* HfTi2CN (Imm2): DFT (PBEsol) average volume per atom 12.5 Å^3/atom
* B2 RhY (Pm-3m): optB88-vdW average volume per atom 20.1 Å^3/atom [expt.: volume 19.77 Å³/atom (diffraction)]
* FrLuO2 (P63/mmc): r²SCAN+D3(BJ) average volume per atom 18.3 Å^3/atom
* W2IrCu (Fmmm): HSE06 hybrid DFT average volume per atom 14.3 Å^3/atom